Q: What does DFT (r2SCAN) give for ScTi₆Sn₄ (#166)?
A: The shear elastic modulus is 51.4 GPa, the Young's modulus E is 132 GPa, the Poisson ratio is 0.28, the mass per unit volume is 6.17 g/cm3, the K is 101 GPa and the AU is 0.89.

Q: What does DFT (r2SCAN) give for CuGeP₂ (#122)?
A: The shear elastic modulus is 23.5 GPa, the Young's modulus E is 65.0 GPa, the Poisson ratio is 0.38, the mass per unit volume is 4.43 g/cm3, the K is 92.8 GPa and the AU is 3.6.

Q: What does DFT (r2SCAN) give for VPt₉Al₂ (#123)?
A: The shear elastic modulus is 100 GPa, the Young's modulus E is 265 GPa, the Poisson ratio is 0.32, the mass per unit volume is 17.5 g/cm3, the K is 251 GPa and the AU is 0.19.

Q: What does DFT (r2SCAN) give for SrAu₄Zn₂ (#139)?
A: The shear elastic modulus is 20.6 GPa, the Young's modulus E is 57.6 GPa, the Poisson ratio is 0.40, the mass per unit volume is 12.5 g/cm3, the K is 97.2 GPa and the AU is 1.5.

Q: What does DFT (r2SCAN) give for SrPdPt3B (P6/mmm)?
A: The shear elastic modulus is 59.7 GPa, the Young's modulus E is 159 GPa, the Poisson ratio is 0.33, the mass per unit volume is 13.1 g/cm3, the K is 158 GPa and the AU is 0.23.

Task: estimate the DFT (r2SCAN) result for Chevrel-phase NaMo₆Se₈.
Answer: shear elastic modulus 15.5 GPa, Young's modulus E 41.6 GPa, Poisson ratio 0.34, mass per unit volume 6.36 g/cm3, K 41.5 GPa and AU 5.7

Task: estimate the r²SCAN+rVV10 result for C₁₂H₃₂Se₂Si₄ (#2).
Answer: shear elastic modulus 4.2 GPa, Young's modulus E 11.0 GPa, Poisson ratio 0.30, mass per unit volume 1.48 g/cm3, K 8.9 GPa and AU 3.8

Task: estimate the DFT (r2SCAN) result for Zr₄Au₂In₅ (#10).
Answer: shear elastic modulus 53.1 GPa, Young's modulus E 136 GPa, Poisson ratio 0.28, mass per unit volume 9.42 g/cm3, K 103 GPa and AU 0.09

Q: What does DFT (r2SCAN) give for Cd2SnGeP4 (I-4)?
A: The shear elastic modulus is 34.8 GPa, the Young's modulus E is 89.5 GPa, the Poisson ratio is 0.28, the mass per unit volume is 4.68 g/cm3, the K is 69.1 GPa and the AU is 0.68.

Task: estimate the r²SCAN+U result for SrVO₃ (#140).
Answer: shear elastic modulus 95.7 GPa, Young's modulus E 243 GPa, Poisson ratio 0.27, mass per unit volume 5.39 g/cm3, K 173 GPa and AU 0.13
In the lab, SrVO3 (Pm-3m) shows a shear modulus of 90 GPa and a Young's modulus of 224 GPa.

Q: What does DFT (r2SCAN) give for Sr₅Ga₂Sb (#140)?
A: The shear elastic modulus is 18.9 GPa, the Young's modulus E is 46.5 GPa, the Poisson ratio is 0.23, the mass per unit volume is 4.14 g/cm3, the K is 28.7 GPa and the AU is 0.61.

Q: What does r²SCAN+U give for Ag₂CrF₅ (#71)?
A: The shear elastic modulus is 22.7 GPa, the Young's modulus E is 61.4 GPa, the Poisson ratio is 0.35, the mass per unit volume is 5.55 g/cm3, the K is 62.6 GPa and the AU is 2.5.

Task: estimate the DFT (r2SCAN) result for MnCu₅Zn₆ (#71).
Answer: shear elastic modulus 39.8 GPa, Young's modulus E 108 GPa, Poisson ratio 0.36, mass per unit volume 8.30 g/cm3, K 124 GPa and AU 6.0

Q: What does DFT (r2SCAN) give for Ca₂PdPt₃Ga₄ (#115)?
A: The shear elastic modulus is 21.0 GPa, the Young's modulus E is 59.1 GPa, the Poisson ratio is 0.41, the mass per unit volume is 9.35 g/cm3, the K is 102 GPa and the AU is 2.0.

Q: What does r²SCAN+rVV10 give for Ba₂Ir₂SnSi (#99)?
A: The shear elastic modulus is 22.2 GPa, the Young's modulus E is 54.2 GPa, the Poisson ratio is 0.22, the mass per unit volume is 7.61 g/cm3, the K is 22.9 GPa and the AU is 4.8.

Task: estimate the DFT (r2SCAN) result for TiIn₃ (#139).
Answer: shear elastic modulus 46.8 GPa, Young's modulus E 118 GPa, Poisson ratio 0.26, mass per unit volume 7.75 g/cm3, K 82.7 GPa and AU 0.42

Task: estimate the DFT (r2SCAN) result for Co2Ta9Se6 (P-62m).
Answer: shear elastic modulus 56.3 GPa, Young's modulus E 146 GPa, Poisson ratio 0.29, mass per unit volume 11.4 g/cm3, K 117 GPa and AU 0.13

Q: What does DFT (r2SCAN) give for Mo₂CoIr₅ (#38)?
A: The shear elastic modulus is 178 GPa, the Young's modulus E is 453 GPa, the Poisson ratio is 0.27, the mass per unit volume is 17.9 g/cm3, the K is 333 GPa and the AU is 0.09.

Task: estimate the DFT (r2SCAN) result for BaMg₁₁Al (#12).
Answer: shear elastic modulus 26.4 GPa, Young's modulus E 63.8 GPa, Poisson ratio 0.21, mass per unit volume 2.24 g/cm3, K 36.8 GPa and AU 0.20

Task: estimate the r²SCAN+rVV10 result for Y₃SnSe₂ (#71).
Answer: shear elastic modulus 45.2 GPa, Young's modulus E 112 GPa, Poisson ratio 0.24, mass per unit volume 5.81 g/cm3, K 72.4 GPa and AU 1.1

Q: What does DFT (r2SCAN) give for Sc6Pt5Al (P2/m)?
A: The shear elastic modulus is 36.9 GPa, the Young's modulus E is 101 GPa, the Poisson ratio is 0.37, the mass per unit volume is 9.76 g/cm3, the K is 127 GPa and the AU is 0.61.

Q: What does DFT (r2SCAN) give for Ca₃CuGa₃Si₂ (#189)?
A: The shear elastic modulus is 46.2 GPa, the Young's modulus E is 112 GPa, the Poisson ratio is 0.21, the mass per unit volume is 4.21 g/cm3, the K is 63.8 GPa and the AU is 0.33.

Q: What does DFT (r2SCAN) give for La₂Cu₂O₅ (#2)?
A: The shear elastic modulus is 61.8 GPa, the Young's modulus E is 162 GPa, the Poisson ratio is 0.31, the mass per unit volume is 6.93 g/cm3, the K is 143 GPa and the AU is 0.21.

Q: What does DFT (r2SCAN) give for KNdP4O12 (P21)?
A: The shear elastic modulus is 36.6 GPa, the Young's modulus E is 87.7 GPa, the Poisson ratio is 0.20, the mass per unit volume is 3.34 g/cm3, the K is 47.7 GPa and the AU is 0.38.
In the lab, it shows a density of 3.38 g/cm³ (monoclinic, from lattice constants).

Task: estimate the r²SCAN+U result for HoCoB₅O₁₀ (#14).
Answer: shear elastic modulus 64.8 GPa, Young's modulus E 172 GPa, Poisson ratio 0.33, mass per unit volume 4.83 g/cm3, K 161 GPa and AU 0.81

Q: What does DFT (r2SCAN) give for ZrCu₅Zn₇ (#44)?
A: The shear elastic modulus is 49.2 GPa, the Young's modulus E is 131 GPa, the Poisson ratio is 0.33, the mass per unit volume is 8.16 g/cm3, the K is 126 GPa and the AU is 0.50.

Q: What does DFT (r2SCAN) give for MnPd4Cu3 (P4/mmm)?
A: The shear elastic modulus is 50.8 GPa, the Young's modulus E is 138 GPa, the Poisson ratio is 0.36, the mass per unit volume is 10.2 g/cm3, the K is 163 GPa and the AU is 4.6.

Q: What does r²SCAN+rVV10 give for Cu₃AlTe₄ (#121)?
A: The shear elastic modulus is 13.9 GPa, the Young's modulus E is 38.7 GPa, the Poisson ratio is 0.40, the mass per unit volume is 5.86 g/cm3, the K is 61.6 GPa and the AU is 1.4.

Task: estimate the DFT (r2SCAN) result for Sr₂LaNbN₄ (#31).
Answer: shear elastic modulus 14.7 GPa, Young's modulus E 41.7 GPa, Poisson ratio 0.42, mass per unit volume 4.94 g/cm3, K 77.4 GPa and AU 30

Q: What does DFT (r2SCAN) give for Ag₆F₅ (#12)?
A: The shear elastic modulus is 15.4 GPa, the Young's modulus E is 43.3 GPa, the Poisson ratio is 0.41, the mass per unit volume is 7.79 g/cm3, the K is 74.1 GPa and the AU is 0.69.

Task: estimate the DFT (r2SCAN) result for beta-Li2TiO3 (C2/c).
Answer: shear elastic modulus 79.8 GPa, Young's modulus E 196 GPa, Poisson ratio 0.23, mass per unit volume 3.46 g/cm3, K 117 GPa and AU 1.3
As measured, it has a density of 3.43 g/cm³.

Task: estimate the DFT (r2SCAN) result for MgAg₅Zn₄ (#123).
Answer: shear elastic modulus 29.8 GPa, Young's modulus E 81.1 GPa, Poisson ratio 0.36, mass per unit volume 8.57 g/cm3, K 97.1 GPa and AU 5.9